{"compound": "tetragonal TlBa₄Mo₅O₂₀", "space_group": "I4₁/a", "method": "r²SCAN+U", "volume per atom [Å3/atom]": 16.3}
{"compound": "cubic CuAu₂Zn", "space_group": "Fm3̄m", "method": "r2SCAN", "volume per atom [Å3/atom]": 15.0}
{"compound": "tetragonal NaCaOF", "space_group": "P4/mmm", "method": "r2SCAN", "volume per atom [Å3/atom]": 13.1}
{"compound": "tetragonal CoCr₃N₄", "space_group": "P4/mmm", "method": "r2SCAN", "volume per atom [Å3/atom]": 8.7}
{"compound": "monoclinic Lu₃BiS₆", "space_group": "C2/m", "method": "r²SCAN+rVV10", "volume per atom [Å3/atom]": 24.6}
{"compound": "tetragonal Zr₅Ni₆Sn₅", "space_group": "I4̄m2", "method": "r2SCAN", "volume per atom [Å3/atom]": 18.2}
{"compound": "monoclinic zinc tin phosphide (ZnSnP₂)", "space_group": "C2", "method": "r2SCAN", "volume per atom [Å3/atom]": 22.6}
{"compound": "trigonal Cu₆Te₂Se", "space_group": "P3̄m1", "method": "r2SCAN", "volume per atom [Å3/atom]": 18.6}
{"compound": "trigonal Ni₂Th₇O₁₂", "space_group": "P3̄m1", "method": "r²SCANh", "volume per atom [Å3/atom]": 15.1}
{"compound": "KNi2AlO6", "space_group": "P-31m", "method": "r²SCAN+U", "volume per atom [Å3/atom]": 13.0}
{"compound": "TaS2Cl2", "space_group": "P-1", "method": "r2SCAN", "volume per atom [Å3/atom]": 23.3}
{"compound": "ThCo5P3H", "space_group": "Cmcm", "method": "r2SCAN", "volume per atom [Å3/atom]": 11.8}
{"compound": "V5Si6As4", "space_group": "Cmm2", "method": "r2SCAN", "volume per atom [Å3/atom]": 14.1}
{"compound": "triclinic Mg₄HfSn₄GeF₃₀", "space_group": "P1", "method": "r2SCAN", "volume per atom [Å3/atom]": 13.9}
{"compound": "cubic CuAl₅S₈", "space_group": "P4₃32", "system": "spin-paired calculation", "method": "r²SCAN+rVV10", "volume per atom [Å3/atom]": 17.6}
{"compound": "orthorhombic RaAc₁₁Sb₄Te₈", "space_group": "Pmmm", "method": "r²SCAN+rVV10", "volume per atom [Å3/atom]": 38.4}
{"compound": "rhombohedral Ba₄Pt₂HfTiO₁₂", "space_group": "R3̄m", "method": "r²SCAN+rVV10", "volume per atom [Å3/atom]": 13.2}
{"compound": "triclinic Y₂BiInO₇", "space_group": "P1̄", "method": "r2SCAN", "volume per atom [Å3/atom]": 13.4}
{"compound": "cubic calcium uranate (CaUO₄)", "space_group": "Fd3̄m", "method": "r2SCAN", "volume per atom [Å3/atom]": 12.7}
{"compound": "cubic Ce₃ZrO₈", "space_group": "Pm3̄m", "method": "r2SCAN", "volume per atom [Å3/atom]": 12.8}
{"compound": "tetragonal MgGaAlSnN₄", "space_group": "P4̄2₁c", "method": "r2SCAN", "volume per atom [Å3/atom]": 12.3}
{"compound": "K2Mo3O10", "space_group": "C2/c", "method": "r2SCAN", "volume per atom [Å3/atom]": 16.3, "measured": "volume 16.02 Å³/atom (diffraction)"}
{"compound": "tetragonal Hf₄Ta₂Mo₄Pb₃", "space_group": "P4/mmm", "method": "r2SCAN", "volume per atom [Å3/atom]": 20.6}
{"compound": "trigonal Nb₂Ag₂Hg₇Pb₅S₄", "space_group": "P3m1", "method": "r2SCAN", "volume per atom [Å3/atom]": 24.0}
{"compound": "tetragonal Cu₃Be₃AlSiTe₈", "space_group": "P4̄", "method": "r²SCAN+rVV10", "volume per atom [Å3/atom]": 24.7}
{"compound": "CsSc12In11Ta4Se36", "space_group": "P-1", "method": "r²SCAN+rVV10", "volume per atom [Å3/atom]": 29.0}
{"compound": "orthorhombic AgMg₂ZnGaTe₅", "space_group": "C222₁", "method": "r²SCAN+rVV10", "volume per atom [Å3/atom]": 31.0}
{"compound": "cubic Li₂AgSb", "space_group": "F4̄3m", "method": "r²SCAN+rVV10", "volume per atom [Å3/atom]": 17.8, "measured": "volume 17.83 Å³/atom (diffraction)"}
{"compound": "cubic K₃BiS₃", "space_group": "P2₁3", "method": "r²SCAN+rVV10", "volume per atom [Å3/atom]": 29.4, "measured": "volume 30.13 Å³/atom (298 K, diffraction)"}
{"compound": "orthorhombic silicon (Si)", "space_group": "Pnna", "method": "r2SCAN", "volume per atom [Å3/atom]": 20.6, "measured": "Si (Fd-3m): volume 20.02 Å³/atom (diffraction)"}
{"compound": "tetragonal Li₄RhH₅", "space_group": "I4/m", "method": "r²SCAN+rVV10", "volume per atom [Å3/atom]": 7.8, "measured": "Li4RhH5 (Cmcm): volume 7.78 Å³/atom (diffraction)"}
{"compound": "monoclinic InAlN₂", "space_group": "Cm", "method": "r²SCAN+rVV10", "volume per atom [Å3/atom]": 12.7}